AlB3As4 in R3m, pressurized to 10 GPa; DFT (LDA); volume: 14.1 Å³ per atom
Ag2HfSe3 in Imm2; DFT (LDA); computed smallest direct gap: 1.265 eV
Ga7N2P4As in R3m; DFT (r2SCAN); lattice constant a: 3.703 Å; lattice constant c: 63.56 Å; density: 4.718 g/cm³; mean distance to the nearest neighbour: 2.195 Å
LiZn2AlSe4 in I-4; DFT (LDA); volume: 21.7 Å³ per atom
Hf2RhAu3 in P4mm, -1% strain applied along the [110] axis; DFT (LDA); volume: 16.9 Å³ per atom
TaP (tantalum phosphide) in I41md; hybrid DFT (HSE06) (remark: without LO-TO splitting); highest zone-center phonon: 417 cm⁻¹; vs measured: highest zone-centre phonon 411 cm⁻¹ (single crystal, Raman at room temperature)
SrCa3O4 in P-43m; r²SCAN+D4; highest zone-centre vibration of the computed cell: 453.1 cm⁻¹; energy of mixing from CaO and SrO in the F-43m structure: 11.14 meV/atom
FrKI2 in R-3m, +3% (0001) biaxial strain; vdW-DF-cx; energy relative to the unstrained cell: 2.864 meV/atom; mean in-plane stress, positive in tension: 0.294 GPa
Zn4SSe3 in P-43m, at 2 GPa; DFT (r2SCAN); mean lattice thermal conductivity at 300 K: 16.91 W/(m K); mean lattice thermal conductivity at 300 K with a single isotope of each element: 17.72 W/(m K)
Ca3Sn2PbTe6 in C2/m, +1% (001) biaxial strain; DFT (r2SCAN) (remark: without LO-TO splitting); highest zone-center phonon: 161 cm⁻¹
Fe2As2O7 in C2/m; HSEsol; magnetic moment: 0.73 μB per atom
Co3CuAl2 in P4mm, +3% biaxial strain in the (001) plane, other dimensions held; DFT (PBEsol); magnetic moment: 0.43 μB per atom
YIn2ScN4 in Pm; DFT (PBEsol); bulk modulus: 127 GPa
HfSiO4 (hafnium orthosilicate) in I41/amd; hybrid DFT (HSE06); computed band gap: 7.24 eV; vs measured: HfSiO4 (amorphous): band gap 6.0 eV
Mg3PtPd2 in P4/mmm; r²SCAN+SOC; volume: 15.6 Å³ per atom
Pb2TeBrCl in C2/m; rVV10; electron effective mass: 0.23 electron masses
L10 ZnPt in P4/mmm, in the MnPt lattice; HSE12; computed band gap: 0.00 eV
CoFe in R-3m; DFT (r2SCAN); density of states within about 0.4 eV of the Fermi level: 0.426 states/eV per atom; spin polarisation near the Fermi level: -37.26 %; highest zone-centre vibration of the computed cell: 281.0 cm⁻¹; largest spin moment on one atom: 3.099 μB; vs measured: Fe0.5Co0.5 (alloy): ordered moment 2.9 μB (for Fe, neutron diffraction)
W4Nb3 in I4/mmm; PET-OMat-S (machine-learned potential) (remark: without LO-TO splitting); highest zone-center phonon: 248 cm⁻¹
AgF (silver monofluoride) in P63/mmc, -2.4% (0001) biaxial strain; DFT (PBEsol); lowest optical phonon at the zone centre (negative if imaginary): 48.83 cm⁻¹
ilmenite-type magnesium metagermanate in R-3, -3% (10-10) biaxial strain; rigid-ion Morse (force field); volume: 9.5 Å³ per atom; vs measured: unstrained MgGeO3 (R-3): volume 9.67 Å³/atom (diffraction)
CdSiPAs in I212121, in the MgSiPAs lattice; DFT (LDA); computed smallest direct gap: 0.972 eV
Ta3S2 in I4/mmm; r²SCAN+D3(BJ); density: 11.88 g/cm³; mean distance to the nearest neighbour: 2.569 Å; lattice constant a: 3.305 Å; lattice constant c: 15.53 Å; mean distance from the Ta site to its first shell of neighbours: 2.894 Å
V3PtGeSi3 in P4mm; PBEsol+DMFT; largest lasting moment of a d shell in the paramagnet: 0.435 μB; largest instantaneous moment of a d shell: 1.944 μB; mass enhancement of the quasiparticles: 1.257
Y4Zr in I4/m; DFT (r2SCAN); density of states within about 0.2 eV of the Fermi level: 1.340 states/eV per atom; Drude plasma energy (mean over directions): 2.704 eV; Drude plasma energy (in the basal plane): 2.764 eV; Drude plasma energy (along c): 2.578 eV; resistivity times mean free path, ρλ (mean over directions): 19.42 10⁻¹⁶ Ω m²; resistivity times mean free path, ρλ (in the basal plane): 18.82 10⁻¹⁶ Ω m²
Cd2Al2Se3Te2 in P-3m1, in the Mg2Al2Se3Te2 lattice; vdW-DF3-opt2 (remark: without LO-TO splitting); highest zone-center phonon: 455 cm⁻¹
Cs2Au2Zn2Te3Se in Cm; DFT (r2SCAN) (remark: doubtful); electron effective mass: 0.34 electron masses
La4Cu2AuGe in Pmm2; optB88-vdW; density of states within about 0.4 eV of the Fermi level: 1.051 states/eV per atom
CrNi3S4 in P-43m; DFT (PBEsol); formation energy: -0.60 eV per atom
PtAlSn in F-43m; PET-OMat-S (machine-learned potential); shear modulus (Hill average): 19.64 GPa; Young's modulus (Hill average): 55.47 GPa; elastic constant C11: 130.9 GPa; elastic constant C12: 92.25 GPa; elastic constant C44: 19.84 GPa; Poisson's ratio (Hill average): 0.412
Rb2NaInBr4 in P2/m; DFT (PBEsol); lowest optical phonon at the zone centre (negative if imaginary): 27.71 cm⁻¹; mean electronic relative permittivity: 3.322; long-wavelength refractive index (mean over directions): 1.823
Ba2LaTaO6 in C2/m; hybrid DFT (HSE06); computed band gap: 5.09 eV